Compound	Symmetry	Theory	Remark	Result	experimental value
Na2InBiI6	R3	PET-OMAD-S (machine-learned potential)	without LO-TO splitting	ω_max(Γ) 133 1/cm	-
orthorhombic scandium orthoniobate (ScNbO4)	Pnc2, #30	DFT-HSE06	-	theoretical band gap 5.0 eV	ScNbO4 (monoclinic wolframite-type, P2/c): band gap = 4.8 eV (powder, UV-vis diffuse reflectance)
tetragonal Al2Co3Mo	P4/mmm, #123	DFT-HSE06	-	N(E) within ~0.4 eV of E_F 0.214 states/eV per atom	-
La2Bi2O4SeS	Pm	r2SCAN+D4	-	mean high-frequency relative permittivity 6.206; long-wavelength index of refraction (isotropic average) 2.491	-